[AM05] Ni-Cd compound Ni3Cd (space group I4/mmm, #139), no spin: computed electronic band gap = 0.00 eV
[DFT (PBEsol)] cesium rubidium copper fluoride (CsRbCu2F6) (space group I422, #97): atomic volume = 15.2 A^3/atom
[r2SCAN+D3(BJ)] C6Cl2N2S4 (space group P21/c, #14) (remark: without LO-TO splitting): ω_max(Γ) = 1566 1/cm
[r2SCAN meta-GGA] manganese ruthenium gold antimonide (Mn2RuAuSb2) (space group P-4m2, #115): computed electronic band gap = 0.00 eV
[rev-vdW-DF2] vanadium molybdenum selenide (V2MoSe6) (space group P-6m2, #187), +2% uniaxial strain along [11-20], other dimensions held: maximum atom-resolved spin moment = 0.849 μ_B, total energy per atom referenced to zero strain = 3.625 meV/atom, tension-positive uniaxial stress = 2.795 GPa
[PET-MAD-S 1.6 (machine-learned potential)] Ge4Si7C (space group P3m1, #156), +1.5% biaxial strain in the (0001) plane, other dimensions held: total energy per atom referenced to zero strain = 5.593 meV/atom, mean in-plane stress (negative in compression) = 2.994 GPa
[TM] Mg3Ga3Si2SbO14 (space group P321, #150) (remark: doubtful: it includes the strain energy of another functional's geometry): formation energy = -2.34 eV atom⁻¹
[DFT (PBEsol)] Mg-Ru-Cu compound Mg4RuCu3 (space group P4/mmm, #123): atomic volume = 14.9 A^3/atom
[TM] ZnCN2 (space group R-3m, #166): atomic volume = 10.6 A^3/atom; vs experiment: ZnCN2 (I-42d): volume = 13.16 Å³/atom (293 K, diffraction)
[r2SCAN meta-GGA] TaNi (space group Pnma): computed electronic band gap = 0.00 eV
[MACE-MPA-0 (machine-learned potential)] Zr-Ni-Au compound Zr2NiAu3 (space group P4mm, #99): frequency of the lowest Γ-point optical mode (negative values denote imaginary frequencies) = 63.91 1/cm
[SCAN] B5SbAs4 (space group R3m, #160): conduction-band effective mass = 0.29 mₑ
[PBEsol+SOC] EuAgTeF (space group P4/nmm, #129): maximum atom-resolved spin moment = 6.602 μ_B, max. abs. orbital moment on a single atom = 0.096 μ_B
[DFT (PBEsol)] stannite-type Cu2HgSnTe4, +1.5% biaxial strain in the (100) plane: atomic volume = 29.8 A^3/atom
[SCAN+rVV10] In4BP5 (space group I-4m2, #119): direction-averaged hole mass m_h (harmonic mean) = 0.178 mₑ
[HSE06 hybrid DFT] Rb3SiTe3 (space group C2/m, #12): computed direct band gap = 2.862 eV
[r2SCAN+D3(BJ)] S (space group Cmcm), at 1.5 GPa (remark: doubtful): direction-averaged hole mass m_h (harmonic mean) = 0.535 mₑ
[PET-OMat-S (machine-learned potential)] Sc5Sb4S (space group I4/mmm, #139): bulk modulus B = 67 GPa
[DFT (PBEsol)] yttrium oxide (YO2) (space group Fm-3m, #225): reflectance at 589 nm = 61.63 %, n(589 nm) = 0.428, extinction coefficient at 589 nm = 1.557, n(193 nm) = 2.281, extinction coefficient at 193 nm = 0.141
[DFT (PBEsol)] ZrSiC2 (space group P3m1, #156), -1% biaxial strain in the (0001) plane: atomic volume = 13.0 A^3/atom
[r2SCAN meta-GGA] lead bismuth tantalum oxide (Pb2BiTaO6) (space group P4/mmm, #123), at 6 GPa: relative volume change = -4.197 %
[r2SCAN+D3(BJ)] GaAs5Se6Te3 (space group P3m1, #156), +1.5% biaxial strain in the (0001) plane: computed electronic band gap = 0.27 eV
[HSE06 hybrid DFT] MAX-phase Zr2InN, +1.6% biaxial strain in the (0001) plane: atomic volume = 17.6 A^3/atom
[DFT-LDA] Zr-Nb compound ZrNb4 (space group C2/m, #12): near-Fermi-level density of states (DOS, window half-width ≈ 0.2 eV) = 1.599 states/eV per atom